Computed values

Crystal & Space group & Case & Method & Remark & WF [eV] & lab value \\
\hline
β-iron monoboride (010) surface & Pnma, orthorhombic & 4.4 Å thick layer & r²SCAN & doubtful & 4.84 & FeB (Pnma): work function = 3.6 eV \\
Hf2S3Te3V & Cm, monoclinic & two-dimensional (2D) nanosheet, 2-layer stack & rev-vdW-DF2 & doubtful & 5.27 & - \\
alpha-molybdenum digermanide (100) surface & - & 6.3 Å thick layer & PBEsol & - & 4.79 & - \\
Co2Ni2Pt (11-20) surface & R3m, rhombohedral & 5.1 Å thick layer & PBEsol & - & 4.75 & - \\
Hf3S3Se5Ta & - & two-dimensional (2D) nanosheet & PBE & - & 5.03 & - \\
Al2AsSb (11-20) surface & R3m, rhombohedral & 6.3 Å thick layer & LDA & - & 5.11 & - \\
β-molybdenum disilicide (0001) surface & - & 4.4 Å thick layer & PBE & - & 4.18 & MoSi2 (I4/mmm): work function = 4.73 eV \\
PtPdSi & P-62m & (10-10) surface, 11.2 Å film & PBE & - & 4.83 & - \\
Ag3Sb (100) surface & Pmmn, orthorhombic & 4.9 Å thick layer & r2SCAN+D4 & - & 4.35 & - \\
fluorite-type CoSi2 & Fm-3m & (111) surface, 6.1 Å film & PW91 & - & 5.14 & CoSi2 (Fm-3m): work function = 4.55 eV (polycrystal) \\
Al2Mg & - & slab model of the (11-20) surface, slab thickness ca. 7 Å, Miller indices {110} in the underlying cubic lattice, Cd substitution at the outermost Al positions & LDA & - & 3.91 & - \\
HfO3TeZr & - & neutral Zr vacancy defect in a sheet, 24 atoms/cell & WC & doubtful & 5.32 & - \\
Pb2Pd (101) surface & I4/mcm, tetragonal & 6.7 Å thick layer & r²SCAN & - & 3.98 & - \\
body-centered cubic molybdenum (111) surface & - & 6.3 Å thick layer & BLYP & - & 3.25 & work function = 4.3 eV (single crystal, (111) face, thermionic emission) \\
lithium niobite (LiNbO2) & - & (11-20) surface, 4.3 Å thick layer & PBE & - & 2.65 & - \\
BiGaIrNi (100) surface & Pmn21, orthorhombic & 5.9 Å thick layer & PBEsol & - & 4.57 & - \\
beta-MoNi4 (110) surface & - & 4.1 Å thick layer & PBEsol & - & 4.72 & - \\
3R-NbS2 & R3m & sheet, 1 layer & r2SCAN+rVV10 & - & 6.23 & - \\
molybdenum phosphide (11-20) surface & P63/mmc, hexagonal & 6.4 Å thick layer & PBEsol & - & 4.61 & - \\
Fe3Mn2 (100) surface & C2/m, monoclinic & 10.4 Å thick layer & LDA & doubtful & 4.74 & - \\
PdS2Se4Ta2 & Cm, monoclinic & two-dimensional (2D) nanosheet, 1-layer slab & PBEsol & doubtful & 5.52 & - \\
rock-salt titanium nitride (001) surface & - & 8.4 Å thick layer & LDA & - & 3.20 & TiN (Fm-3m): work function = 3.74 eV (approximate value) \\
Al2CoNi (001) surface & P21, monoclinic & 9.1 Å thick layer & r²SCAN & - & 4.46 & - \\
BrHgP & Cm, monoclinic & two-dimensional (2D) nanosheet, 2-layer stack & PBE+D3(BJ) & doubtful & 3.22 & - \\
NiO & - & (001) film, about 8 Å thick, with Mg for the outermost Ni & WC & - & 3.37 & - \\
1T-tantalum disulfide & P-3m1, trigonal & two-dimensional (2D) nanosheet, 5-layer stack & LDA & - & 5.32 & TaS2 (P-3m1): work function = 5.2 eV \\
KNiS2 (001) surface & C2/c, monoclinic & 5.1 Å thick layer & PBE & - & 4.76 & - \\
titanium monosilicide & - & slab model of the (010) surface, t ≈ 7 Å, outermost Si atoms replaced with Cu & AM05 & doubtful & 3.64 & - \\
Al4Ti & - & slab model of the (001) surface, slab thickness ca. 10 Å, Miller indices {310} in the underlying cubic lattice, Ga substitution at the outermost Al positions & PBE+rVV10L & - & 4.12 & - \\
MoN2W (11-20) surface & P63/mmc, hexagonal & 4.3 Å thick layer & PW91 & - & 4.01 & - \\
NbSb2Ta (010) surface & Imm2, orthorhombic & 5.6 Å thick layer & PBE & - & 4.15 & - \\
Al2CHf4N (11-20) surface & P-3m1, trigonal & 4.8 Å thick layer & PBE & - & 3.61 & - \\